DFT results

vdW-DF-cx predicts that cubic MgN4Sn3 (Pm-3m) (remark: without LO-TO splitting) has a top zone-centre optical mode of 403 cm^-1. hybrid DFT (HSE06) gives monoclinic AsK3P2 (C2/c) (ε_[100] = -0.8%, uniaxial) a calculated band gap Eg of 1.09 eV. DFT (LDA) gives hexagonal AgAl2AuO4 (P-6m2) an atomic volume of 10.7 Å³ per atom. hybrid DFT (HSE06) predicts that tetragonal Fe8MnPd4Pt3 (P4mm) has an average DOS within approximately ±0.4 eV of the Fermi level of 0.419 states/eV per atom, a spin polarization near the Fermi level of -52.68 % and a maximum local spin moment of 3.932 μB. r2SCAN+SOC gives tetragonal Cd2Fe3Ga (P4/mmm) a net magnetization of 1.32 μ_B/atom. hybrid DFT (HSE06) predicts that NbAuIn (P63/mmc) has an average DOS within approximately ±0.2 eV of the Fermi level of 0.623 states/eV per atom, a Hill shear modulus of 54.71 GPa, a VRH Young's modulus of 146.7 GPa, a stiffness matrix element C11 of 233.8 GPa, a stiffness matrix element C12 of 158.7 GPa and a stiffness matrix element C13 of 84.60 GPa. OFR2 predicts that rhombohedral CsDyO2 (R-3m) has a net magnetization of 1.25 μ_B/atom. DFT (PBEsol) gives Ti2Co3Al (P4/mmm) (-1.5% biaxial strain in the (001) plane) a direction-averaged in-plane stress σip (positive for tension) of -3.281 GPa. PET-MAD-S 1.6 (machine-learned potential) predicts that trigonal Ge2MgSSe2 (P-3m1) has an enthalpy of formation of -0.57 eV per atom. DFT (r2SCAN) gives rhombohedral IrNiSi4 (R-3m) (ε_[0001] = -0.8%, uniaxial) an average DOS within approximately ±0.2 eV of the Fermi level of 0.185 states/eV per atom. PET-OMat-S (machine-learned potential) predicts that rhombohedral La2Ni17 (R-3m) has a bulk modulus B of 147 GPa. DFT (PBEsol) gives Mg4ZrTaFe2Rh8 (I4/mmm) an enthalpy of formation of -0.48 eV per atom. DFT (LDA) gives CBrN (I4mm) (remark: without LO-TO splitting) a top zone-centre optical mode of 2206 cm^-1. In experiments on CBrN (Pmmn), the highest zone-centre phonon is 2190 cm⁻¹ (polycrystal, 78 K, Raman). DFT (PBEsol) gives MgZnGeSiAs4 (I-4) (-1.2% uniaxial strain along [110]) a calculated band gap Eg of 0.89 eV. PBEsol+SOC predicts that tetragonal Co2GePdSi2 (P4/mmm) (under 6 GPa) has a net magnetization of 0.17 μ_B/atom. DFT (r2SCAN) predicts that trigonal Hf6NO (P3) has an atomic volume of 17.2 Å³ per atom.